Computed values

GFN1-xTB (tight binding) run on Ga2AlP3 in I-4m2 finished: volume = 22.1 Å^3/atom
MACE-MPA-0 (machine-learned potential) run on SnSe2 (tin(IV) selenide), free-standing 2D crystal, isotropic in-plane strain of -1.5% (remark: without LO-TO splitting) finished: highest-frequency Γ mode without LO–TO splitting = 228 cm-1
LDA run on ordered Ge0.25Si0.75O2 in Cmmm, +3% (001) biaxial strain finished: calculated minimum direct energy gap = 3.506 eV
rSCAN run on SnO2 (stannic oxide), free-standing 2D crystal, in-plane uniaxial ε = -1%, ⊥ shortest lattice translation finished: EA = 5.42 eV
LDA run on GaInPSb in Pm, -1.5% (001) biaxial strain finished: calculated band-gap energy = 0.00 eV
PBEsol run on VMgAsO6 in Cm finished: volume = 12.4 Å^3/atom
GFN1-xTB (tight binding) run on AlGa6P2As5 in Cm, +0.5% strain applied along the [100] axis finished: strain energy per atom = 0.104 meV/atom, tension-positive uniaxial stress = 0.297 GPa
MEAM (force field) run on Ni6FeMn in P4/mmm, -0.75% (110) biaxial strain finished: volume = 11.2 Å^3/atom
r2SCAN run on In4Cu3 in I4/mmm, -1.5% (100) biaxial strain finished: density of states within about 0.2 eV of the Fermi energy = 0.336 states/eV per atom, strain energy per atom = 1.279 meV/atom, average in-plane normal stress (+ tensile, − compressive) = -0.741 GPa
PBEsol0 run on YGa4InN6 in P3m1, -1.5% (0001) biaxial strain finished: calculated band-gap energy = 2.52 eV
r2SCAN run on MoWS2Se2, free-standing 2D crystal, uniaxially strained by +3.2% along a shortest lattice vector, transverse dimensions unchanged finished: calculated band-gap energy = 1.33 eV
r2SCAN run on WMoSe4, sheet, +1% biaxial strain in its plane finished: electron effective mass = 0.39 m_0
PET-OMat-S (machine-learned potential) run on Cu5S3Se2 in R3m (remark: without LO-TO splitting) finished: highest-frequency Γ mode without LO–TO splitting = 300 cm-1
LDA run on SnWS2Se2 in P2/m finished: calculated band-gap energy = 0.00 eV
MEAM (force field) run on CoFe2Mn in R-3m (remark: without LO-TO splitting) finished: highest-frequency Γ mode without LO–TO splitting = 287 cm-1
PBE run on Ni2CN in P4/mmm (remark: without LO-TO splitting) finished: highest-frequency Γ mode without LO–TO splitting = 228 cm-1
HSE06 run on SrCrO4 (strontium chromate) in I4_1/amd finished: calculated band-gap energy = 3.77 eV [measured: SrCrO4 (P21/c): band gap 2.44 eV]
PBE run on AlPd4RuI2, free-standing 2D crystal finished: density of states within about 0.2 eV of the Fermi energy = 0.880 states/eV per atom
PBE run on SrCO3 (strontium carbonate) in Pnma finished: crystal density = 3.300 g/cm^3, nearest-neighbor distance averaged over all atoms = 1.540 Å, unit-cell parameter a = 7.130 Å, b = 8.988 Å, c = 4.637 Å, ⟨dNN⟩ (Sr site, 6-fold coordination) = 2.545 Å [measured: density 3.7 g/cm³ (288 to 298 K), a = 6.027, b = 5.107, c = 8.414 Å (diffraction, on the paper's own axes)]
r2SCAN run on β-silicon nitride, +3.6% axial strain along [1-100] at fixed cross-section (remark: doubtful) finished: electron effective mass = 0.70 m_0 [measured: Si3N4 (amorphous): electron mass 0.5 m_e (film, approximate value)]
GW (G₀W₀@PBE) run on hexagonal delafossite copper scandium oxide, -3% (0001) biaxial strain finished: calculated minimum direct energy gap = 3.448 eV [measured: unstrained CuScO2 (3-layer polytype, R-3m): optical gap 3.88 eV (powder, UV-vis absorption spectra)]
GFN1-xTB (tight binding) run on Si (silicon) in Ia-3 finished: volume = 20.2 Å^3/atom [measured: volume 18.26 Å³/atom (diffraction)]
HSE06@PBE run on CdCl2 (cadmium(II) chloride), free-standing 2D crystal finished: calculated minimum direct energy gap = 5.288 eV
PBE run on NiPtFeCr in P4mm, lattice parameters set to MoFePtNi values finished: nearest-neighbor distance averaged over all atoms = 2.617 Å, ⟨dNN⟩ (Cr site, 12-fold coordination) = 2.653 Å
PBE run on Co4GeP8 in I4_1/a finished: volume = 14.6 Å^3/atom
PW91 run on Mg5S4Se in R3m finished: volume = 24.4 Å^3/atom
MS2 run on Sn2Sb2Te5 in P-1, P-1-ordered, unlike-pair fraction 50% (remark: doubtful: it includes the strain energy of another functional's geometry) finished: enthalpy of formation = -0.16 eV per atom
WC run on InScN2 in P3m1 (remark: without LO-TO splitting) finished: highest-frequency Γ mode without LO–TO splitting = 562 cm-1
PBE run on NiAs-type molybdenum mononitride finished: density of states within about 0.2 eV of the Fermi energy = 0.459 states/eV per atom, mean magnitude of the group velocity on the Fermi surface = 7.038 10⁵ m/s
PBEsol run on ZnAl2Te4 (zinc aluminum telluride), free-standing 2D crystal finished: nearest-neighbor distance averaged over all atoms = 2.632 Å, vertical height h between the lowest and highest atoms = 10.44 Å, unit-cell parameter a = 4.132 Å, average Te-site bond length (first coordination sphere) = 2.662 Å
PBE run on GeBi4Te7 in P-3m1 (remark: doubtful: it includes the strain energy of another functional's geometry) finished: enthalpy of formation = -0.20 eV per atom [measured: formation enthalpy -191 kJ/mol, or -0.165 eV/atom]
PBEsol run on zinc-blende magnesia finished: calculated band-gap energy = 3.50 eV [measured: MgO (Fm-3m): band gap 7.67 eV (ground-state structure, not zinc-blende; at Γ)]